{"formula": "monoclinic In2GeSiO7", "sg": "Cm, #8", "case": "under biaxial strain of -3% in the (001) plane, other dimensions fixed", "xc": "MACE-MPA-0 (machine-learned potential)", "strain energy [meV per atom]": 20.39, "mean in-plane normal stress in the tension-positive convention [GPa]": -8.616}
{"formula": "Ti4S3Se4Te", "sg": "P3m1", "xc": "rev-vdW-DF2", "calculated density [g/cm^3]": 4.708, "mean nearest-neighbor separation [Å]": 2.521, "a [Å]": 3.451, "lattice constant c [Å]": 25.00, "average nearest-neighbor distance at the 6-coordinate Ti site [Å]": 2.553}
{"formula": "hcp cobalt", "xc": "DFT (LDA)", "minimum optical phonon frequency ω_min at the Γ point (imaginary modes negative) [cm^-1]": 184.2}
{"formula": "monoclinic cadmium orthotellurate", "sg": "P21/c, #14", "xc": "PET-MAD-S 1.6 (machine-learned potential)", "cell volume per atom [Å3/atom]": 12.5}
{"formula": "orthorhombic bismuth selenide", "sg": "Pnma, #62", "xc": "DFT-PBE", "cell volume per atom [Å3/atom]": 30.5, "measured": "volume = 28.11 Å³/atom (diffraction)"}
{"formula": "MoGeSi", "sg": "I4mm", "case": "+4.5% uniaxial strain along [110]", "xc": "DFT (LDA)", "remark": "doubtful", "N(E) within ~0.2 eV of EF [states/eV per atom]": 0.141}
{"formula": "InAg3O2", "sg": "Cmce", "xc": "DFT-PBEsol", "calculated density [g/cm^3]": 7.036, "mean nearest-neighbor separation [Å]": 2.090, "a [Å]": 6.276, "cell parameter along the b axis [Å]": 7.765, "average nearest-neighbor distance at the 2-coordinate Ag site [Å]": 2.057}
{"formula": "tetragonal CaMnAsBi", "sg": "I4/mmm, #139", "xc": "PET-OMat-S (machine-learned potential)", "bulk elastic modulus [GPa]": 44}